According to DFT (PBEsol), trigonal MnAs2O6 [P-31m] has a formation energy per atom of -1.30 eV/atom.
At the r2SCAN+D3(BJ)-ATM level, W2MoSiGe5 [C2] shows a formation energy per atom of 0.03 eV/atom.
At the DFT (r2SCAN) level, trigonal Al2Ta3Ti3C4 [P3m1] shows a formation energy per atom of -0.81 eV/atom.
At the DFT (PBEsol) level, cubic Sn3CaSe3S [Pm-3m] shows a formation energy per atom of -0.85 eV/atom.
According to DFT-LDA, ScTlS2 [P63/mmc] (remark: doubtful: it includes the strain energy of another functional's geometry) has a formation energy per atom of -1.53 eV/atom.
At the DFT (PBE) level, MnP-type NiSi [Pnma] (remark: doubtful: it includes the strain energy of another functional's geometry) shows a formation energy per atom of -0.49 eV/atom. When it is measured, the formation enthalpy is -89.6 kJ/mol (298 K).
According to DFT (PBEsol), hexagonal InCuNi2 [P-6m2] has a formation energy per atom of 0.11 eV/atom.
According to PET-MAD-S 1.6 (machine-learned potential), Ba4H3FCl4 [I-42m] has a formation energy per atom of -2.32 eV/atom.
At the rev-vdW-DF2 level, a sheet of BP [P63/mmc] (1 layer) shows a formation energy per atom of 0.08 eV/atom.
At the DFT (PBE) level, triclinic Ir2FeMnLaAs12 [P-1] shows a formation energy per atom of -0.48 eV/atom.
According to MACE-MPA-0 (machine-learned potential), monoclinic Zn2CdMg3O6 [Cm] has a formation energy per atom of -2.04 eV/atom.
At the MACE-MPA-0 (machine-learned potential) level, LiGaO2 [P4/mmm] shows a formation energy per atom of -1.94 eV/atom.
According to PBE+D3(BJ), a 2D sheet of monoclinic PtSnS3Se [Pm] (1L) has a formation energy per atom of -0.38 eV/atom.
At the PET-MAD-S 1.6+D3(BJ) (machine-learned potential) level, monoclinic GaAlIn4As6 [Cm] shows a formation energy per atom of -0.41 eV/atom.
At the PBE+D3(BJ) level, a 2D sheet of monoclinic SnSSe [Cm] (1L) shows a formation energy per atom of -0.37 eV/atom.
According to DFT (PBEsol), orthorhombic Ta2O5 [Pbam] has a formation energy per atom of -2.81 eV/atom. Experimentally, Ta2O5 (phase not stated) has a formation enthalpy of -489 kcal/mol (298 K).
According to DFT (PBE), Sn2SiGeO8 [Immm] (remark: doubtful: it includes the strain energy of another functional's geometry) has a formation energy per atom of -1.76 eV/atom.
At the rSCAN level, cubic ordered Cs0.25K0.75F [Pm-3m] (remark: doubtful: it includes the strain energy of another functional's geometry) shows a formation energy per atom of -2.83 eV/atom.
According to PET-OMat-S (machine-learned potential), tetragonal ordered Sc0.75Ga0.25N [I4/mmm] has a formation energy per atom of -1.44 eV/atom.
According to DFT (PBEsol), orthorhombic TiZr4CN4 [Immm] has a formation energy per atom of -1.74 eV/atom.
At the MACE-MPA-0 (machine-learned potential) level, orthorhombic GaTa2Sc2As [F222] shows a formation energy per atom of -0.42 eV/atom.
At the DFT (PBE) level, monoclinic SnCdCu2O4 [C2/m] (remark: doubtful: it includes the strain energy of another functional's geometry) shows a formation energy per atom of -1.00 eV/atom.
According to DFT-LDA, orthorhombic MoWSSe3 [Pmn21] (remark: doubtful: it includes the strain energy of another functional's geometry) has a formation energy per atom of -0.76 eV/atom.
At the PET-OMat-S (machine-learned potential) level, tetragonal AlCo2Ti [P4/mmm] shows a formation energy per atom of -0.54 eV/atom. Experiment gives AlCo2Ti (Fm-3m) a formation enthalpy of -220 kJ/mol (powder, 298 K, high-temperature direct synthesis calorimetry).